Simulation summary

PET-OMAD-S (machine-learned potential) predicts that orthorhombic GaIn3PAs3 (Pmm2, #25) (-1% equibiaxial strain in (001)) has an energy difference ΔE with respect to the unstrained lattice of 1.333 meV per atom and an avg. in-plane stress (+ = tension) of -0.810 GPa. Experimentally, LaGaO3 (Pnma) has a band gap of 4.4 eV. hybrid DFT (HSE06) gives rhombohedral LaGaO3 (R-3c) a calculated smallest direct gap of 5.157 eV. Experiment gives unstrained BaMoP2O8 (monoclinic yavapaiite-type, C2/m) an ordered moment of 1.42 μB (for Mo, 1.5 K, neutron powder diffraction). DFT (PBEsol) predicts that BaMoP2O8 (C2/m) (+1.6% biaxial strain in the (001) plane) (remark: doubtful: differences from other cells or methods may come from unequal k-meshes, smearings or other settings) has a highest spin moment of any atom of 1.659 μB. DFT (r2SCAN) predicts that orthorhombic Sn2Pb2SeTe3 (Pmmm, #47) has a heat of formation of -0.41 eV per atom. DFT (PBE) gives hexagonal PtBaSb (P-6m2, #187) a heat of formation of -0.93 eV per atom. rSCAN predicts that tetragonal VTiBa2O6 (P4/mmm, #123) has a magnetic moment of 0.10 μ_B/atom. DFT (PBE) predicts that Sr2HfZrO6 (Fm-3m) has a volume per atom of 14.4 Å3/atom. GFN1-xTB (tight binding) predicts that a sheet of MoSSe (+1.6% uniaxial strain in its plane, at right angles to a shortest lattice vector) has a calculated band gap E_g of 1.14 eV. DFT (PBE) gives NaCl-type gallium nitride (uniaxially strained by +1.6% along [111]) an energy difference ΔE with respect to the unstrained lattice of 3.564 meV per atom and a uniaxial tensile stress (negative in compression) of 7.312 GPa. PBE0@PBE predicts that a sheet of BiOI (+3% uniaxial strain along a shortest lattice vector, other dimensions held) has a calculated band gap E_g of 2.97 eV. vdW-DF-C09 gives tetragonal Cu4Ni3 (I4/mmm, #139) a density of states within about 0.2 eV of the Fermi energy of 0.904 states/eV per atom, a spin polarisation of the electronic states near the Fermi level of -39.70 % and a highest spin moment of any atom of 0.406 μB. HSE06@PBE predicts that cubic MoLaMgTlO6 (F-43m, #216) (lattice fixed to that of KMgLaMoO6) has a calculated band gap E_g of 2.09 eV.